DFT results

With RPBE, we obtain for Cu3Au-type Pt3Cr a lattice constant a of 3.941 Å. Experimentally, it has a = 3.873 Å (diffraction).